wurtzite GaAs, +1.5% equibiaxial strain in (11-20); r²SCAN; calculated minimum direct energy gap 0.660 eV; vs measured: unstrained GaAs (zincblende, F-43m): band gap = 1.42 eV (297 K, earlier measurement quoted from literature)
ZrMnCoGe (F-43m, No. 216), +3% equibiaxial strain in (001); B3LYP+SOC; calculated minimum direct energy gap 1.524 eV; E_strained − E_unstrained 25.82 meV/atom; mean in-plane stress σ_∥ (positive = tensile) 9.456 GPa
HfZrTiS6 (P3m1, No. 156), +1.5% uniaxial strain parallel to [11-20]; HISS (remark: doubtful: the cells may differ in a second way, such as a distortion that only some of them made, so their differences needn't come from the stated change); calculated minimum direct energy gap 1.628 eV
HfNiPb (F-43m); HSE; calculated minimum direct energy gap 1.525 eV
Cs2RbTlCl4 (I4/mmm, No. 139), +1% uniaxial strain parallel to [001]; r²SCAN; calculated minimum direct energy gap 4.414 eV
ScAlN2 (P3m1, No. 156), at a pressure of 7.5 GPa; PBE0; calculated minimum direct energy gap 5.284 eV
CdZn3Te4 (P-4m2), +1.6% biaxial strain in the (001) plane, other dimensions held; CAM-B3LYP; calculated minimum direct energy gap 4.200 eV
MgZn3S4 (P-43m, No. 215), -3% equibiaxial strain in (001); evGW0@PBEsol; calculated minimum direct energy gap 3.777 eV; vs measured: Zn0.75Mg0.25S (alloy, P63mc): band gap = 3.95 eV (film, 300 K, optical transmission)